Simulation summary

| Crystal | Space group | System | Functional | Result | expt. |
|---|---|---|---|---|---|
| InGaAl2P4 | R3m, no. 160 | Cd(Al) (site 1 of 2), 1 in every 8 substituted | GGA-PBEsol | a-axis length 3.936 Å; lattice parameter c 38.93 Å; avg. dopant–NN distance (4 neighbors) 2.490 Å; ΔV_atom/V_atom 1.019 % | - |
| TaWS2Se2 | P3m1, no. 156 | Y(Ta) (next to 3 S and 3 Se), 1 in every 6 substituted | PBE+D3(BJ) | a-axis length 3.325 Å; lattice parameter c 24.71 Å; avg. dopant–NN distance (6 neighbors) 2.719 Å; ΔV_atom/V_atom 2.050 % | - |
| HoScSb2 | R-3m, no. 166 | - | GGA-PBEsol | a-axis length 4.221 Å; lattice parameter c 20.66 Å; theoretical density 7.087 g/cc; mean nearest-neighbour distance 2.955 Å; closest atom–atom distance 2.925 Å | - |
| TiSnPtSe6 | P3m1, no. 156 | - | PBE+D3(BJ) | a-axis length 3.712 Å; lattice parameter c 16.77 Å | - |
| delafossite PdCoO2 | R-3m | - | GGA-PBEsol | a-axis length 2.814 Å; lattice parameter c 17.63 Å | a = 2.831, c = 17.746 Å (delafossite 3R, hexagonal setting, powder X-ray diffraction) |
| SbP2 | P2_1/m, no. 11 | - | PBE+D3(BJ) | a-axis length 4.128 Å; lattice parameter b 3.762 Å; lattice parameter c 7.807 Å; theoretical density 5.168 g/cc; mean nearest-neighbour distance 2.407 Å; angle between the a and c axes of the conventional cell 103.1 deg | - |
| Ba4Bi3 | I-43d | - | r²SCAN | a-axis length 10.67 Å | a = 10.55 Å (diffraction) |
| CdZnSSe | P3m1, no. 156 | - | GGA-PBE | a-axis length 4.092 Å; lattice parameter c 6.835 Å; theoretical density 4.839 g/cc; mean nearest-neighbour distance 2.487 Å; closest atom–atom distance 2.457 Å | - |
| GeSi4C5 | I-4 | In substituting for Ge, 1 in 4 | GGA-PBEsol | a-axis length 7.007 Å; lattice parameter c 4.430 Å; avg. dopant–NN distance (4 neighbors) 2.150 Å; ΔV_atom/V_atom 1.522 % | - |
| ScCu2InO4 | P-3m1, no. 164 | - | GGA-PBE | a-axis length 3.289 Å; lattice parameter c 11.62 Å | - |
| Y2Sc5InN8 | C222, no. 21 | Cd(Sc) (site 4 of 4), 1 in every 10 substituted | r²SCAN | a-axis length 6.603 Å; lattice parameter b 9.240 Å; lattice parameter c 6.610 Å; avg. dopant–NN distance (6 neighbors) 2.444 Å; ΔV_atom/V_atom 1.090 % | - |
| In2AlAsSb2 | P3m1, no. 156 | Si(In) (next to 4 Sb), 25% Si substitution | GGA-PBEsol | a-axis length 4.412 Å; lattice parameter c 10.54 Å; avg. dopant–NN distance (4 neighbors) 2.618 Å; ΔV_atom/V_atom -2.932 % | - |
| TaMoCN | R3m | - | GGA-PBEsol | a-axis length 3.106 Å; lattice parameter c 15.30 Å | - |
| CrB-type calcium monosilicide | - | Ge(Si), 1 in every 16 substituted | GGA-PBEsol | a-axis length 4.482 Å; lattice parameter b 10.66 Å; lattice parameter c 3.873 Å; avg. dopant–NN distance (2 neighbors) 2.495 Å; ΔV_atom/V_atom 0.251 % | - |
| GaInO3 | R32 | Mg substituting for In, 1 in 8 | r²SCAN | a-axis length 5.254 Å; lattice parameter c 13.91 Å; avg. dopant–NN distance (6 neighbors) 2.125 Å; ΔV_atom/V_atom -1.160 % | - |
| GaAl3O6 | R3, no. 146 | F(O) (site 1 of 2), 1 in every 24 substituted | GGA-PBEsol | a-axis length 4.874 Å; lattice parameter c 13.20 Å; avg. dopant–NN distance (4 neighbors) 2.123 Å; ΔV_atom/V_atom 2.142 % | - |
| PdSeS | P2_1/c, no. 14 | Ir(Pd) (site 2 of 2), 12.5% Ir substitution | GGA-PBEsol | a-axis length 5.847 Å; lattice parameter b 5.757 Å; lattice parameter c 6.548 Å; avg. dopant–NN distance (4 neighbors) 2.400 Å; ΔV_atom/V_atom -7.303 % | - |
| SnGeSi2O8 | Pm, no. 6 | In(Sn), 1 in every 4 substituted | GGA-PBEsol | a-axis length 4.372 Å; lattice parameter b 2.868 Å; lattice parameter c 8.941 Å; avg. dopant–NN distance (6 neighbors) 2.088 Å; ΔV_atom/V_atom 0.674 % | - |
| Ti2CN | R-3m, no. 166 | F(N), 1 in every 7 substituted | r²SCAN | a-axis length 3.036 Å; lattice parameter c 14.95 Å; avg. dopant–NN distance (6 neighbors) 2.301 Å; ΔV_atom/V_atom 1.487 % | - |
| HfO2 | P42/nmc | Si substituting for Hf, under -3% of biaxial strain in the (001) plane, 1 in 8 | GGA-PBE | a-axis length 3.481 Å; lattice parameter c 5.233 Å; avg. dopant–NN distance (4 neighbors) 1.695 Å; ΔV_atom/V_atom -1.992 % | - |
| Ga2CS | Cm, no. 8 | Zn(Ga) (3-fold site), ε_biaxial = +3.6%, strain plane (10-10) in the ordered-cell basis, doping level 1/16 | GGA-PBEsol | a-axis length 5.937 Å; lattice parameter b 3.625 Å; lattice parameter c 6.355 Å; avg. dopant–NN distance (3 neighbors) 2.079 Å; ΔV_atom/V_atom -0.536 % | - |
| WCrSe4 | P-6m2, no. 187 | As(Se) (next to 3 W), 1 in every 16 substituted | rev-vdW-DF2 | a-axis length 3.267 Å; lattice parameter c 12.64 Å; avg. dopant–NN distance (3 neighbors) 2.537 Å; ΔV_atom/V_atom -1.296 % | - |
| WMoS3Te | - | two-dimensional structure | r²SCAN | a-axis length 3.279 Å; lattice parameter b 5.635 Å; geometric thickness (center to center of the outermost atoms) 3.479 Å | - |
| 2H-NbS2 | P63/mmc | - | PBE+D3(BJ) | a-axis length 3.303 Å; lattice parameter c 11.88 Å; theoretical density 4.646 g/cc; mean nearest-neighbour distance 2.465 Å; average layer spacing d_avg 5.940 Å | a = 3.31, c = 11.89 Å (hexagonal, two-layer), density = 4.41 g/cm³ (hexagonal) |
| GeSi5 | Cm, no. 8 | - | r²SCAN | a-axis length 10.79 Å; lattice parameter b 3.852 Å; lattice parameter c 12.72 Å | - |
| ZrSnSe2Te2 | Pm, no. 6 | - | PBE+D3(BJ) | a-axis length 6.437 Å; lattice parameter b 3.814 Å; lattice parameter c 6.983 Å; theoretical density 6.036 g/cc; mean nearest-neighbour distance 2.753 Å; angle between the a and c axes of the conventional cell 90.57 deg | - |
| Al | Fm-3m | - | r²SCAN | a-axis length 3.990 Å | a = 4.04 Å |
| Cd2Zn3Se2Te3 | R3m, no. 160 | P(Te) (next to 1 Cd and 3 Zn), 16.7% P substitution | GGA-PBE | a-axis length 4.278 Å; lattice parameter c 53.93 Å; avg. dopant–NN distance (4 neighbors) 2.516 Å; ΔV_atom/V_atom -3.862 % | - |
| Ge2RhVTe6 | - | two-dimensional structure | GGA-PBE | a-axis length 6.882 Å; mean nearest-neighbour distance 2.617 Å; geometric thickness (center to center of the outermost atoms) 3.426 Å; avg. distance from Ge to its 4 NNs 2.582 Å | - |
| Cd3Hg3S3Te2Se | P31m, no. 157 | Au(Hg), 1 in every 9 substituted | GGA-PBE | a-axis length 7.557 Å; lattice parameter c 7.253 Å; avg. dopant–NN distance (4 neighbors) 2.633 Å; ΔV_atom/V_atom -1.042 % | - |
| HfIrSi2 | Pmn21 | Ga substituting for Si (next to 3 Hf, 4 Ir and 3 Si), 1 in 16 | GGA-PBE | a-axis length 4.037 Å; lattice parameter b 5.798 Å; lattice parameter c 5.282 Å; avg. dopant–NN distance (10 neighbors) 2.701 Å; ΔV_atom/V_atom 0.404 % | - |
| CdZnCl4 | - | two-dimensional structure | GGA-PBE | a-axis length 3.754 Å; lattice parameter b 12.99 Å; mean nearest-neighbour distance 2.524 Å; geometric thickness (center to center of the outermost atoms) 2.997 Å; avg. distance from Zn to its 6 NNs 2.510 Å | - |